DFT results

NiCu₄Al₅ (101) in #123, 11.6 Å thin film
functional: hybrid DFT (HSE06)
vacuum work function: 4.4 eV

Pd₂Au₂AgCu₂ (001) in #12, 17.7 Å thin film
functional: hybrid DFT (HSE06)
vacuum work function: 4.7 eV

Pd₄Au₃, (001)-oriented slab, approximately 10 Å thick, {110} in cubic notation
functional: DFT (r2SCAN)
vacuum work function: 4.7 eV

W₂Mo₃S₂Se₈, point defect Ta_W (next to 6 Se) in a sheet, 25% Ta-doped
functional: mTASK
vacuum work function: 5.3 eV

Fe₂Pt₂Ni₃ (001) in #139, 12.4 Å thin film
functional: DFT (PBEsol)
vacuum work function: 4.6 eV

Y2RuF2 in I4/mmm, (100) surface, 5.2 Å film
functional: BEEF-vdW
vacuum work function: 3.3 eV

Zr8Au in I4/mmm, (001) surface, 8.4 Å film
functional: r2SCAN+SOC
vacuum work function: 3.6 eV

AgAuSn in F-43m, (110) surface, 13.6 Å film
functional: r2SCAN+SOC
vacuum work function: 4.5 eV

NbPtGe (001) in #62, 3.7 Å thin film
functional: TM
vacuum work function: 4.3 eV

PtAg (101̄1) in #166, 9.6 Å thin film
functional: TM
vacuum work function: 4.8 eV

FePt₅ (110) in #123, 7.7 Å thin film
functional: DFT (LDA)
vacuum work function: 5.7 eV

Sr₃In₄Ge₂ (010) in #12, 4.6 Å thin film
functional: WC
vacuum work function: 2.6 eV

ScZr₅Zn₄ (110) in #123, 6.9 Å thin film
functional: DFT (PBEsol)
vacuum work function: 3.9 eV

Pd₅Zn₂Al (100) in #139, 6.0 Å thin film
functional: hybrid DFT (HSE06)
vacuum work function: 4.5 eV

RhPd5 in Cmmm, (010) surface, 11.6 Å film
functional: hybrid DFT (HSE06)
vacuum work function: 5.0 eV

Zr₃CoBi (100) in #11, 13.5 Å thin film
functional: optB86b-vdW
vacuum work function: 3.8 eV

LaCoBN (100) in #129, 5.5 Å thin film
functional: DFT (LDA)
vacuum work function: 3.4 eV

WCo₂Ni (100) in #139, 7.2 Å thin film
functional: DFT (r2SCAN)
vacuum work function: 4.8 eV

VSe₂ in #194, atomically thin sheet, number of layers: 2
functional: DFT (r2SCAN)
remark: doubtful
vacuum work function: 5.4 eV
experiment: VSe2 (P-3m1): work function = 5 eV (film, 1 layer, 300 K, synchrotron photoemission)

Co₂Ag₂Cu (112̄0) in #160, 8.0 Å thin film
functional: DFT (r2SCAN)
vacuum work function: 4.2 eV

Sc₅Rh₆Ga (001) in #71, 6.7 Å thin film
functional: GAM
vacuum work function: 3.9 eV

TiTaMoIr, (110)-oriented slab, approximately 9 Å thick, with Rh on the outermost Ir sites
functional: HISS+SOC
vacuum work function: 4.7 eV

MgPd₃Cu₂, (101̄0)-oriented slab, roughly 7 Å in thickness, a {211} face of the cubic parent, outermost copper substituted with silver
functional: DFT (r2SCAN)
vacuum work function: 4.5 eV

ScRuIn in P-62m, (10-10) surface, 10.9 Å film
functional: hybrid DFT (HSE06)
vacuum work function: 4.2 eV